DFT results

| compound | space group | system | method | remark | result | experiment |
|---|---|---|---|---|---|---|
| CoCu | P6̄m2, No. 187 | at the lattice parameters of RhCo | DFT (PBEsol) | - | density of states within about 0.2 eV of the Fermi energy 1.165 states/eV per atom; average Fermi velocity 2.815 10⁵ m/s; spin polarisation near the Fermi level -69.99 %; largest on-site spin moment 1.764 μB | - |
| TiTaC2 | R-3m | - | DFT (PBEsol) | - | ρ 10.03 g/cm³; avg. NN distance rNN 2.181 Å; unit-cell edge length a 3.097 Å; c lattice constant 15.12 Å; average nearest-neighbor distance at the 6-coordinate Ti site 2.174 Å | - |
| Fe₆NiPt | P4/mmm, No. 123 | - | TPSS | - | theoretical E_gap 0.00 eV | - |
| manganese gallium nitride | Pm3̄m, No. 221 | ↑↓↑↓ spin stacking of (111) planes | DFT (PBEsol) | - | volume per atom 10.5 A^3/atom | Mn3GaN (Pm-3m): volume 11.85 Å³/atom (diffraction) |
| AlGaInP₃ | P1, No. 1 | - | PET-OMAD-S+D3(BJ) (machine-learned potential) | - | formation energy -0.33 eV per atom | - |
| GeIn2S2Te2 | I-4m2 | - | DFT (PBEsol) | - | volume per atom 24.8 A^3/atom | - |
| LuAP | R3c, No. 161 | - | HSE06@PBE | - | theoretical lowest direct bandgap 7.059 eV | - |
| Cd₅Te₈Zn₃ | Cm, No. 8 | - | MACE-MPA-0+D3(BJ) (machine-learned potential) | - | volume per atom 32.5 A^3/atom | - |
| NiAs-type PtBi | P63/mmc | - | r2SCAN meta-GGA | without LO-TO splitting | ω_max(Γ) 165 cm⁻¹ | - |
| orthorhombic silver sulfate | Fddd, No. 70 | (100) biaxial strain, ε = -2% | DFT (PBEsol) | - | energy difference ΔE with respect to the unstrained lattice 2.829 meV/atom; mean biaxial stress (tension positive) -1.611 GPa | - |
| NiRu₁₁ | P6̄m2, No. 187 | - | DFT (PBE) | - | volume per atom 13.6 A^3/atom | - |
| Ni3MgO4 | Pm-3n | - | DFT (PBEsol) | doubtful: it includes the strain energy of another functional's geometry | formation energy -1.35 eV per atom | - |
| CNbSiV | R3m, No. 160 | - | MACE-MPA-0 (machine-learned potential) | - | Hill shear modulus 65.67 GPa; modulus of elasticity (Hill average) 175.2 GPa; C11 262.8 GPa; C12 119.0 GPa; C13 135.6 GPa; C33 275.4 GPa | - |
| CdSe₂Zn | R3m, No. 160 | (0001) biaxial strain, ε = +3% | Stillinger-Weber (force field) | without LO-TO splitting | ω_max(Γ) 306 cm⁻¹ | - |
| Mo₂NbNi₁₂Ta | Pmm2, No. 25 | (001) biaxial strain, ε = -0.75% | MACE-MPA-0 (machine-learned potential) | - | volume per atom 12.1 A^3/atom | - |
| Bi₄Sb₂Te₉ | - | two-dimensional crystal | DFT (PBEsol) | - | unit-cell edge length a 4.306 Å; unit-cell edge length b 22.43 Å; avg. NN distance rNN 3.037 Å; thickness t measured between outermost atomic centres 7.555 Å | - |
| Si2CGe | Cm | +2% uniaxial strain along [100] | DFT (PBE) | - | maximum first-shell Si–neighbour separation r_max 2.467 Å; mean strain normal to the load axis -0.417 % | - |
| HfO₈Ti₃ | P2/m, No. 10 | (100) biaxial strain, ε = -1.5% | GW (G₀W₀@PBE) | - | theoretical E_gap 3.54 eV | - |
| Al₆CuNi₄Pt | Pm, No. 6 | uniaxial strain ε = +1% along [010] | DFT (PBE) | - | density of states within about 0.4 eV of the Fermi energy 0.329 states/eV per atom | - |
| GaInO₆Zn₃ | R3m, No. 160 | uniaxial strain ε = +2% along [0001] | MACE-MPA-0 (machine-learned potential) | - | volume per atom 12.4 A^3/atom | - |
| titanium orthosilicate | Cmmm, No. 65 | (001) biaxial strain, ε = -1.5% | HSEsol | - | theoretical E_gap 2.63 eV | - |
| CuIn | Pm3̄m, No. 221 | - | MACE-MPA-0 (machine-learned potential) | - | volume per atom 17.8 A^3/atom | - |
| fluorite titanium dioxide | - | - | DFT (PBEsol) | - | harmonic mean of the directional hole effective masses 0.565 m_0; Hill shear modulus 90.23 GPa; modulus of elasticity (Hill average) 243.8 GPa; C11 635.9 GPa; C12 90.52 GPa | TiO2 (anatase, I41/amd): hole mass 0.8 m_e; TiO2 (rutile, P42/mnm): shear modulus 112.4 GPa (298 K, isotropic average), Young's modulus 283 GPa (ceramic) |
| SiGe | I-4m2 | -2.4% biaxial strain in the (001) plane, other dimensions held | DFT (PBEsol) | - | energy difference ΔE with respect to the unstrained lattice 15.92 meV/atom; mean biaxial stress (tension positive) -5.135 GPa | - |